1. Nb3Zn3N in Fd-3m, (111) surface: r2SCAN surface energy 2.13 J/m2
2. Bi2MgTiO6 in R3, #146: r2SCAN+rVV10 net magnetic moment 0.00 μB/atom
3. MgInAlTe4 in I-4, #82: r2SCAN+rVV10 volume 33.5 Å³/atom
4. ZrFe6Ga6 in Immm: PBEsol+DMFT at 600 K with a fixed double counting, paramagnetic paramagnet's gap by DMFT 0.0 eV, mass enhancement by DMFT 3.87, electronic heat capacity coefficient γ by DMFT, per formula unit 261.1 mJ/(mol K²), largest instantaneous local moment along one axis by DMFT 2.19 μB, paramagnet's largest lasting local moment along one axis by DMFT 1.50 μB
5. Hf3CuGa3 in C2/m, #12: r2SCAN volume 17.4 Å³/atom
6. Pd3B in Pnma, #62: r2SCAN volume 12.7 Å³/atom; vs measured: volume 12.49 Å³/atom (diffraction)
7. Ca5Ac2 in I4/mmm, #139, (001)-oriented surface: r2SCAN surface energy 0.48 J/m2
8. NaCo4B4 in P42/n, #86: r2SCAN net magnetic moment 0.00 μB/atom
9. MgZnTe2 in Pmn21: r2SCAN+rVV10 density 4.67 g/cm³, energy above competing phases 15 meV/atom, cohesive energy 2.89 eV/atom
10. K2FeO4 in Pnma: r2SCANh calculated band gap 3.05 eV
11. Ca3ScAl8 in P-4m2, #115: r2SCAN volume 20.3 Å³/atom
12. NaGaTe2 in I4/mcm, #140, start: r²SCAN: GW (G₀W₀@r2SCAN) calculated band gap 1.26 eV